{"compound": "barium monoferrite (BaFe₂S₄)", "system": "(001) biaxial strain, ε = +1.6%", "method": "r²SCAN", "remark": "doubtful", "conduction-band effective mass [m_0]": 2.98}
{"compound": "Te₄Zr₃", "space_group": "R3̄m", "method": "rev-vdW-DF2", "D(E) averaged from about 0.2 eV below to about 0.2 eV above E_F [states/eV per atom]": 0.757}
{"compound": "O₄TeZn", "space_group": "F4̄3m", "method": "HSE06@PBE", "calculated E_g^dir [eV]": 3.595}
{"compound": "ordered Ta₀.₅Nb₀.₅Al₃", "space_group": "C2/m", "method": "PBEsol", "average volume per atom [A^3/atom]": 15.6}
{"compound": "Hg₃S₂Se", "space_group": "C2", "method": "PBE+D3(BJ)", "remark": "doubtful", "G_H [GPa]": 13.77, "polycrystalline Young's modulus (Hill) [GPa]": 34.48, "Poisson's ratio (Voigt–Reuss–Hill average)": 0.252, "longitudinal wave velocity of the polycrystalline aggregate [km s⁻¹]": 2.227, "transverse acoustic velocity v_T in polycrystalline form [km s⁻¹]": 1.283, "Θ_D (elastic) [K]": 145.8}
{"compound": "Sb₂SeTe₂", "system": "freestanding sheet", "method": "r²SCAN", "remark": "doubtful", "electron affinity (EA) [eV]": 4.59}
{"compound": "BInP₂", "space_group": "P3̄m1", "method": "r2SCAN+rVV10", "calculated density [g/cc]": 4.605, "mean nearest-neighbor separation [angstrom]": 2.360, "unit cell dimension a [angstrom]": 3.162, "c-axis length [angstrom]": 15.62, "mean distance between the indium site and the 6 closest atoms [angstrom]": 3.057}
{"compound": "TiW", "space_group": "Pm-3m", "system": "-0.5% biaxial strain in the (001) plane", "method": "PET-OMAD-S (machine-learned potential)", "lowest ω_opt(Γ) (< 0 if imaginary) [cm^-1]": 262.2}
{"compound": "trigonal potassium hexafluorogermanate", "system": "cell parameters taken from K₂IrF₆", "method": "r²SCAN", "lowest ω_opt(Γ) (< 0 if imaginary) [cm^-1]": 60.42}
{"compound": "HfZr2N3", "space_group": "I4/mmm", "system": "+0.8% uniaxial strain along [001]", "method": "PBEsol", "mean ε_trans [%]": -0.125}
{"compound": "RuCoNiSi6", "space_group": "I4mm", "system": "at 1.5 GPa", "method": "optB86b-vdW", "D(E) averaged from about 0.2 eV below to about 0.2 eV above E_F [states/eV per atom]": 0.369}
{"compound": "SnSiO4", "space_group": "Cmmm", "method": "revPBE", "remark": "without LO-TO splitting", "maximum zone-center phonon frequency (no LO-TO splitting) [cm^-1]": 787}
{"compound": "B1 zinc sulphide", "method": "revPBE", "compression modulus [GPa]": 87, "measured": "bulk modulus 103.6 GPa (6-coordinate, high-pressure phase)"}
{"compound": "PdNiGeSi", "space_group": "Pmn21", "system": "+1% biaxial strain in the (100) plane", "method": "PET-OMat-S (machine-learned potential)", "strain-induced change in total energy [meV per atom]": 0.886, "average in-plane stress (tensile positive) [GPa]": 1.000}
{"compound": "NaCl-type lithium hydride", "system": "(111) biaxial strain, ε = -2.4%", "method": "MACE-MPA-0 (machine-learned potential)", "strain-induced change in total energy [meV per atom]": 3.699, "average in-plane stress (tensile positive) [GPa]": -3.342}
{"compound": "SnTi", "space_group": "P6₃/mmc", "method": "PBEsol", "remark": "doubtful", "D(E) averaged from about 0.2 eV below to about 0.2 eV above E_F [states/eV per atom]": 1.020}
{"compound": "SSe₂", "space_group": "C2", "system": "(001) biaxial strain, ε = -1%", "method": "PBE+D3(BJ)", "lowest ω_opt(Γ) (< 0 if imaginary) [cm^-1]": 128.3}
{"compound": "Fe2CuAl", "space_group": "Pmmm", "method": "PBE", "remark": "doubtful: it includes the strain energy of another functional's geometry", "ΔE_f [eV/atom]": -0.09}
{"compound": "Fe₃Sn", "space_group": "Pm3̄m", "method": "r²SCAN", "lowest ω_opt(Γ) (< 0 if imaginary) [cm^-1]": 150.1}
{"compound": "rutile GeO2", "space_group": "P42/mnm", "system": "+2.4% biaxial strain in the (001) plane, other dimensions held", "method": "PBEsol", "lowest ω_opt(Γ) (< 0 if imaginary) [cm^-1]": 164.7}
{"compound": "C₂TaZr", "space_group": "P4/mmm", "system": "(001) biaxial strain, ε = -0.8%", "method": "PET-MAD-S 1.6 (machine-learned potential)", "average volume per atom [A^3/atom]": 11.9}
{"compound": "vacancy-ordered double perovskite cesium chloroplatinate", "space_group": "Fm3̄m", "method": "PBE0@PBE", "calculated E_g^dir [eV]": 4.155, "measured": "optical gap 2.16 eV (powder)"}
{"compound": "NbSe₈TaW₂", "space_group": "P6̄m2", "system": "uniaxial strain ∥ [112̄0]: -1%", "method": "GFN1-xTB (tight binding)", "D(E) averaged from about 0.4 eV below to about 0.4 eV above E_F [states/eV per atom]": 0.527, "strain-induced change in total energy [meV per atom]": 0.701, "uniaxial normal stress (compression negative) [GPa]": -1.226}
{"compound": "BiGaRu₂", "space_group": "P2₁", "method": "PBEsol", "D(E) averaged from about 0.2 eV below to about 0.2 eV above E_F [states/eV per atom]": 0.787}